Computed values

Compound	Space group	System	Method	Atomic volume [Å^3/atom]	observed
LaHS₂	P2₁/m	-	r2SCAN	22.4	-
ordered Ba₀.₅Sr₀.₅Te	R3m	-	r2SCAN	40.9	-
Cd4Hg2S3Se3	Cm	-	r2SCAN	27.3	-
LaBr₂I	R3̄m	-	rVV10	34.2	-
MgHf2Au3	P4/mmm	-	HSE06	18.9	-
CsHgSb (cesium mercury antimonide)	R3m	-	PBEsol	41.5	-
tantalum(IV) selenide	R3̄m	-	rev-vdW-DF2	22.6	TaSe2 (P63/mmc): volume 21.58 Å³/atom (diffraction)
Ba₆HfO₈ (barium hafnium oxide)	Fm3̄m	-	r2SCAN	20.8	-
normal spinel magnesium aluminum oxide	-	(111)-plane biaxial strain: -2.4%	PET-MAD-S 1.6+D3(BJ) (machine-learned potential)	9.0	unstrained MgAl2O4 (Fd-3m): volume 9.45 Å³/atom (diffraction)
ordered Hg₀.₅Cd₀.₅Se	P3m1	-	Stillinger-Weber (force field)	27.9	-
ZrSi₂C₃	Imm2	-	PBEsol	12.0	-
Fr₂K₂OBr₂	I4/mmm	-	rSCAN	36.9	-
ScSbS₂F₂	Pmn2₁	-	SCAN+rVV10	20.0	-
GeSe₂O₈	C2/m	-	LDA	13.3	-
dilithium peroxide	C2/m	under an applied pressure of 3 GPa	PET-MAD-S 1.6 (machine-learned potential)	8.4	LiO (P63/mmc) at ambient pressure: volume 8.37 Å³/atom (diffraction)
W2Nb2GeSi7	P4mm	-	LDA	14.0	-
Y₃Si (yttrium silicide)	Pm3̄m	-	LDA	23.2	-
Ba2CaPbTe4	P2/m	-	r2SCAN	38.7	-
BaSrAuAs	F-43m	-	LDA	27.6	-
HfSi	Cmcm	-	PBEsol	16.7	HfSi (Pnma): volume 16.97 Å³/atom (diffraction)
trigonal BaSi2	P-3m1	-	PET-OMAD-S (machine-learned potential)	24.6	volume 25.20 Å³/atom (diffraction)
SrGa₂H₂ (strontium gallium hydride)	P3̄m1	-	PBEsol	15.0	volume 15.71 Å³/atom (diffraction)
Li2Sr2BrCl5	P1	-	r2SCAN	25.8	-
MgScNO	P4/mmm	under an applied pressure of 3 GPa	PBEsol	10.3	-